According to DFT-LDA, In3Mg (Pm-3m) has an E_form of -0.1 eV atom⁻¹.
At the DFT (PBEsol) level, cubic lead hafnate (Pm-3m) shows an E_form of -2.6 eV atom⁻¹.
At the SevenNet-l3i5 (machine-learned potential) level, MnPdPt3Ni3 (P4mm) shows an E_form of 0.0 eV atom⁻¹.
According to PET-MAD-S 1.6 (machine-learned potential), luzonite AlAs4Ga3 (P-43m) has an E_form of -0.5 eV atom⁻¹.
At the DFT (PBEsol) level, δ′-dititanium nitride (I41/amd) shows an E_form of -1.5 eV atom⁻¹. When Ti2N (P42/mnm) is measured, the formation enthalpy is -397.4 kJ/mol (handbook value quoted as experimental).
According to DFT (PBE), HfMn2P (I41/amd) has an E_form of -0.8 eV atom⁻¹.
According to PW91, SiWZr (P3m1) (remark: doubtful: it includes the strain energy of another functional's geometry) has an E_form of 0.0 eV atom⁻¹.
According to DFT (r2SCAN), HgS2Sn (R3m) (remark: doubtful: it includes the strain energy of another functional's geometry) has an E_form of -0.2 eV atom⁻¹.